First-principles data

| formula | space group | system | method | remark | result | experiment |
|---|---|---|---|---|---|---|
| orthorhombic Ga5MnV | No. 65 | - | PBEsol, quasi-harmonic to first order | - | average linear thermal expansion coefficient at room temperature (PBEsol) 13.5 ppm/°C; average linear thermal expansion coefficient from 300 to 1000 K calculated with PBEsol 14.1 ppm/°C; average Grüneisen parameter at room temperature (PBEsol) 1.75; isochoric thermal pressure coefficient at room temperature calculated with the PBEsol functional 4.75 MPa/K | - |
| monoclinic SnHfO4 | No. 13 | wavelength: 193, thickness: 1200, diameter: 40, bias: 3, gap: HSE06, bands: semilocal | HSE06, with r2SCAN's spin-orbit correction | - | calculated energy gap of the photodiode's absorbing layer 5.27 eV | - |
| tetragonal NbNiLiO4 | No. 91 | - | HSE | - | mean atomic volume 11.0 Å^3/atom | - |
| Ba5Pt2Au2 | Cmce | - | r2SCAN, with independent particles | - | film extinction coefficient at 248 nm 1.78; film n at 248 nm 1.47 | - |
| BaMo3O10 | P21/c | - | r2SCANh | without LO-TO splitting | maximum zone-center phonon frequency (no LO-TO splitting) 1026 cm⁻¹ | - |
| monoclinic indium antimonate | No. 14 | - | r²SCAN | - | ΔHf -1.72 eV per atom | - |
| Zr2Nb2C3 | R-3m | - | r2SCAN+rVV10 | - | average interband ε2 from 800 to 2500 nm 31.9; average C_abs/V of a small sphere in water (λ = 700–1350 nm) 5.9 μm² per μm³; average C_abs/V of a small sphere in water (λ = 400–700 nm) 13.7 μm² per μm³ | - |
| orthorhombic CoWB | No. 62 | - | linear response in PBEsol | - | EPC constant λ 0.12 | - |
| tetragonal Ga8NiSc2 | No. 123 | - | r²SCAN | - | density ρ 6.56 g/cm3; ΔE vs. competing phases -4 meV per atom; cohesive energy 3.71 eV per atom; Fermi-level density of states 0.29 per eV per atom | - |
| Pb2GeO4 | P42/mbc | - | r²SCAN | - | ΔHf -1.49 eV per atom | - |
| Tm4B3C4 | P-1 | - | r2SCAN, from the optical spectrum | - | Drude plasma frequency 3.40 eV | - |
| Pt2Se3 | C2/m | temperature: 300 | Boltzmann equation in r2SCAN | without scattering by electrons; metallic, and in good metals electrons carry most of the heat; the lattice part leaves out scattering by electrons, so may be too high | r2SCAN direction-averaged lattice thermal conductivity κL at room temperature 1.18 W/mK; smallest eigenvalue of the κL tensor at room temperature (r2SCAN-BTE) 0.58 W/mK; anisotropy factor κ_lat(max)/κ_lat(min) at room temperature from the BTE with the r2SCAN meta-GGA 2.92 | - |
| zinc-blende GeSi | - | - | HSE | - | ω_max(Γ) in HSE06 without LO-TO splitting 423 cm⁻¹; HSE06 integrated intensity of the strongest infrared band 1 km/mol per formula unit; volume-normalized sum of all IR mode intensities calculated with HSE06 0.02 km/mol per Å³; fraction of the total IR intensity in the strongest line (HSE06) 100 %; HSE06 frequency of the most intense IR mode 423 cm⁻¹ | Si0.5Ge0.5 (diamond-type random alloy, Fd-3m): highest zone-centre phonon = 490 cm⁻¹ (film, 300 K, Raman scattering) |
| orthorhombic InAsO3 | No. 62 | bands: hse06, direction: fastest, kelvin: 300, field: 300, length: 50 | ensemble Monte Carlo (on r2SCAN's valleys corrected by HSE06) | with couplings borrowed from higher states | maximum of the electron velocity–field curve 1.05 10⁷ cm/s; field required for 90% of maximum electron velocity 610 kV/cm; electron vd (300 kV/cm) 0.72 10⁷ cm/s; average electron energy at 300 kV/cm 0.064 eV; transient electron drift velocity averaged over the initial 50 nm at 300 kV/cm 0.71 10⁷ cm/s; μe along the field (Monte Carlo) 46 cm²/Vs | - |
| cubic barium titanate | - | - | r2SCAN0 | - | ΔHf -3.45 eV per atom | BaTiO3 (P4mm): formation enthalpy = -1659.8 kJ/mol (298 K) |
| AlSb | F-43m | temperature: 300, mass of: Al, mass: 40.0 | Boltzmann equation in r2SCAN+rVV10, with Al's mass set to 40 | - | directionally averaged κL at room temperature from the r2SCAN phonon BTE with one element's mass altered 59.02 W/mK; largest eigenvalue of κ_lat (r2SCAN, phonon BTE, T = 300 K, one element's mass altered) 59.02 W/mK; κ_lat along the lowest-conductivity axis (T = 300 K, BTE, r²SCAN, mass of one atomic species changed) 59.02 W/mK; lattice thermal conductivity anisotropy κ_max/κ_min at room temperature with one element's mass changed (BTE, r2SCAN) 1.00; direction-averaged κL at room temperature without isotope scattering (r2SCAN phonon BTE, modified atomic mass for one element) 60.71 W/mK; mean relative phonon linewidth at room temperature (BTE, r2SCAN, one element's mass changed) 0.26 % | - |
| orthorhombic Y3Ge5(101) slab | No. 43 | - | r²SCAN | - | surface energy γ 0.86 J m-2 | - |
| cubic AlTa3(321) slab | No. 223 | - | r²SCAN | - | surface energy γ 2.44 J m-2 | - |
| monoclinic ZrHf3O8(010) slab | No. 3 | - | r²SCAN | - | surface energy γ 1.45 J m-2 | - |
| trigonal La4Pb2I2Cl | No. 164 | - | rev-vdW-DF2 | - | density ρ 6.50 g/cm3; ΔE vs. competing phases 56 meV per atom; Fermi-level density of states 0.35 per eV per atom | - |
| monoclinic KNbO8P2(001) slab | No. 14 | - | r²SCAN | - | surface energy γ 0.33 J m-2 | - |
| orthorhombic Ga2PbO4 | No. 40 | - | r2SCAN+rVV10 | - | density ρ 6.55 g/cm3; ΔE vs. competing phases 20 meV per atom; cohesive energy 4.81 eV per atom | - |
| orthorhombic MnCs2S2 | No. 72 | - | r²SCAN | - | highest magnetic moment on any atom 4.11 μB; magnetisation μ0M 0.00 T; E(lowest non-FM order) − E(FM) -149 meV per magnetic atom | - |
| RaNb8O14 | Pbam | - | strained cells' levels (r2SCAN, without spin-orbit coupling) | - | deformation potential constant for holes 1.1 eV | - |
| tetragonal potassium pentafluoroaluminate | No. 123 | - | r²SCAN | - | magnetic moment 0.00 Bohr magnetons per atom | - |
| tetragonal ZnCd2CaSe4 | No. 82 | - | r2SCAN+rVV10 | - | mean atomic volume 28.2 Å^3/atom | - |
| Cs2HgAsI6 | Fm-3m | - | r2SCAN+rVV10 | - | mean atomic volume 41.2 Å^3/atom | - |
| spinel Rh2CuS4 | - | - | r²SCAN | - | incompressibility 120 GPa | - |
| CaNb2O4 | Pbcm | temperature: 300 | HSE | - | lattice part of the thermal conductivity parallel to c at room temperature (Boltzmann transport theory, HSE06 hybrid DFT) 31.98 W/mK | - |
| monoclinic MoSr3N4 | No. 15 | - | r²SCAN | - | incompressibility 74 GPa | - |
| orthorhombic yttrium diselenide | No. 71 | - | r2SCAN+rVV10 | - | ΔHf -1.81 eV per atom | - |
| orthorhombic GaCdSbTe | No. 31 | - | HSE | - | calculated bandgap energy 0.96 eV | - |